Simulation summary

| compound | space group | system | functional | remark | average volume per atom [Å^3/atom] | expt. |
|---|---|---|---|---|---|---|
| S1 Ti3 | R-3c | - | rev-vdW-DF2 | - | 16.9 | - |
| Ag1 Al4 Cu3 Ta4 | P2/m | - | r²SCAN | - | 14.8 | - |
| Ga2Te5 | I4/m | - | PET-OMAD-S+D3(BJ) (machine-learned potential) | - | 27.8 | - |
| Al2 P1 | P-3m1 | - | optB86b-vdW | - | 17.2 | - |
| LiAuH2 | R-3m | - | PBEsol+D3 | - | 9.5 | - |
| α-cadmium diphosphide | - | - | r²SCAN | doubtful: two programs disagree under PBEsol | 23.4 | volume 23.07 Å³/atom (diffraction) |
| zirconium monogermanide | P6_3/mmc | - | r²SCAN | - | 20.4 | - |
| F6 Li1 Ru1 | P312 | - | MACE-MPA-0 (machine-learned potential) | - | 13.0 | - |
| Cd3 Se2 Te3 Zn2 | R3m | under biaxial strain of -0.75% in the (0001) plane | Stillinger-Weber (force field) | - | 28.9 | - |
| nickel disulphide | Pnnm | - | OFR2 | - | 14.7 | NiS2 (Pa-3): volume 15.24 Å³/atom (135 K, diffraction) |
| Au2 Mg1 Sc1 | Fm-3m | - | r²SCAN-L | - | 18.6 | - |
| CuTl3As2Se2 | P-4m2 | - | PET-OMat-S (machine-learned potential) | - | 29.3 | - |
| Y4BNS2 | P2/m | - | HSE | - | 19.0 | - |
| Pd1 Pt2 Y1 | Cmmm | - | GGA-PBEsol | - | 16.7 | - |
| Pd1 Pt2 Sc2 Zr1 | C2/c | under biaxial strain of +2% in the (001) plane | SevenNet-0 (machine-learned potential) | - | 19.7 | - |
| Au1 Pt1 Sr8 | C2/m | - | GGA-PBEsol | - | 44.8 | - |
| BaSrAl4O8 | P-31m | - | r²SCAN | - | 13.6 | - |
| HgZnS2 | R3m | - | GGA-PBEsol | - | 22.1 | - |
| Ga2 S1 Se1 | R3m | under uniaxial strain of +0.5% in the [1-100] direction | DFT-LDA | - | 22.2 | - |
| Al1 Co1 Mn1 | P4/nmm | - | rMS-RPBEl | - | 11.5 | - |
| C2 Ta3 | R-3m | - | TM | - | 12.6 | - |
| ZrVPb | I4/mmm | - | PET-MAD-S 1.6 (machine-learned potential) | - | 20.7 | - |
| Al3 Nb1 Rh2 | P4/mmm | under biaxial strain of +2% in the (001) plane | PET-OMat-S (machine-learned potential) | - | 14.9 | - |
| SrTaNO2 | P4mm | - | GGA-PBEsol | - | 13.2 | - |
| ZrVGa | I4/mmm | - | r²SCAN+SOC | - | 17.2 | - |
| In2GaTe2Se | P-3m1 | +1.5% biaxial strain in the (11-20) plane | r²SCAN | - | 27.3 | - |
| Cd1 In1 P1 S1 | R3m | - | HSE | - | 25.6 | - |
| Au1 I2 In1 | C2/m | under uniaxial strain of -0.5% in the [100] direction | r²SCAN | - | 40.2 | - |
| molybdenum monophosphide | I4_1md | - | GGA-PBEsol | - | 14.2 | MoP (P-6m2): volume 14.35 Å³/atom (diffraction) |
| La1 Pt2 Sc1 Zn1 | I-4m2 | under biaxial strain of -1.5% in the (001) plane | r²SCAN+SOC | - | 20.5 | - |
| Bi1 Cd1 P1 Si1 | I2_12_12_1 | - | GGA-PBEsol | - | 26.2 | - |
| Al1 In1 Te2 | I222 | - | GGA-PBEsol | - | 28.5 | - |